formula	space group	system	method	remark	result	lab value
beta-lithium metagallate	-	on the r2SCAN+rVV10 structure	r²SCAN	-	ε$_{inf}$ 3.11	electronic permittivity = 2.931 (along b, ellipsometry)
scheelite-type BaMoO4	I41/a	-	vdW-DF2	-	elastic constant C$_{33}$ 82.8 GPa; elastic constant C$_{44}$ 27.8 GPa; elastic constant C$_{66}$ 31.7 GPa	-
barium boride (BaB$_{6}$)	Pm$\bar{3}$m, No. 221	on the r2SCAN structure	HISS	-	computed minimum direct band gap 0.55 eV	-
double perovskite barium gadolinium niobate	I4/m, No. 87	-	revPBE+D3	-	ε(0) 50.0	static permittivity = 40 (Hakki-Coleman resonator)
monazite-type lanthanum orthovanadate	-	-	PBE	-	computed E$_{gap}$ 3.48 eV	band gap = 3.4 eV (monoclinic monazite, powder, 300 K, diffuse reflectance)
barium manganese antimonide BaMn$_{2}$Sb$_{2}$	I4/mmm, No. 139	-	HSE06+D3	D3 may have made this false	lattice constant a 4.356 Å; c-axis lattice parameter 14.039 Å	a = 4.397, c = 14.33 Å (tetragonal ThCr2Si2-type, single crystal, 300 K, single-crystal XRD)
zircon-type yttrium orthoarsenate	I4$_{1}$/amd, No. 141	-	B3LYP	-	atomic volume 13.4 Å^3/atom	volume = 12.40 Å³/atom (diffraction)
B1 gadolinium(III) nitride	-	-	vdW-DF3-opt2	-	m$_{spin}$(Gd) 6.86 μB	GdN (Fm-3m): ordered moment = 7 μB (film, 79.4 nm, for Gd, SQUID saturation magnetisation)
Nb$_{2}$AlC MAX phase	-	-	SCAN	-	bulk elastic modulus 187 GPa	bulk modulus = 165 GPa (sound velocities)
cesium silver vanadium sulfide Cs$_{2}$AgVS$_{4}$	Fddd, No. 70	-	PBE	-	formation enthalpy -1.01 eV/atom	-
calcium wolframate (CaWO$_{4}$)	I4$_{1}$/a, No. 88	-	PBE+D3	-	atomic volume 13.1 Å^3/atom	volume = 13.03 Å³/atom (diffraction)
indium monoiodide (InI)	Cmcm, No. 63	on the r2SCAN+rVV10 structure	AFQMC	-	cohesive energy 2.58 eV/atom	cohesive energy = 2.35 eV per atom